Simulation summary

When the (10-10) wurtzite MgTe surface (#186) (4.0 Å film) is calculated with LDA, the E_vac − E_VBM is 6.09 eV.

When a 2D sheet of Ge2CO2 (#119) (5 layers) is calculated with SCAN, the E_vac − E_VBM is 7.76 eV.

When the (001) surface of orthorhombic BaCl2 (Pnma) (9.4 Å film) is calculated with rev-vdW-DF2, the E_vac − E_VBM is 7.01 eV.

When a 2D sheet of rhombohedral Bi2Se3 (3 layers) is calculated with r2SCAN+rVV10, the E_vac − E_VBM is 5.68 eV.

We ran HSEsol on a sheet of Th2SeS5 (Pm) (2 layers) (remark: doubtful) and found that its E_vac − E_VBM is 6.75 eV.

When the (110) surface of SnSeS (Imma) (13.5 Å film) is calculated with LDA, the E_vac − E_VBM is 5.99 eV.

We ran PBE on a sheet of tolbachite (CuCl2) (C2/m) (2 layers) and found that its E_vac − E_VBM is 6.60 eV.

When the (110) CsRbPtCl6 surface (#216) (14.7 Å film) is calculated with HSE06@PBE, the E_vac − E_VBM is 7.91 eV.

We ran LDA on a slab cut parallel to the (100) plane of ZrO2 (about 9 Å thick) and found that its E_vac − E_VBM is 5.47 eV.

When the (100) ordered Ga0.8Al0.2P surface (#44) (5.8 Å film) is calculated with PBE, the E_vac − E_VBM is 5.49 eV.

When the (110) surface of Sc4InN5 (I4/mmm) (6.8 Å film) is calculated with r2SCAN+D3(BJ)-ATM, the E_vac − E_VBM is 3.93 eV.

When a 2D sheet of CdPb3O4 (#99) (1 layer) is calculated with rev-vdW-DF2, the E_vac − E_VBM is 4.21 eV.

We ran PBEsol on the (11-20) ordered Mg0.75Zn0.25O surface (#166) (4.5 Å film) and found that its E_vac − E_VBM is 4.34 eV.

We ran HSE06 on the (110) cubic GaAs surface (22.0 Å film) and found that its E_vac − E_VBM is 5.29 eV. Experiment gives the (110) surface of GaAs (F-43m) an ionisation energy of 5.5 eV (zinc blende, single crystal, (110) face, cleaved in UHV).

When the (110) zinc-blende GaP surface (#216) (5.8 Å film) is calculated with PBE+D3(BJ), the E_vac − E_VBM is 5.38 eV. Measurements on it find an ionisation energy of 6.01 eV ((110) face).

We ran PBE on a sheet of PtSe2 and found that its E_vac − E_VBM is 5.72 eV.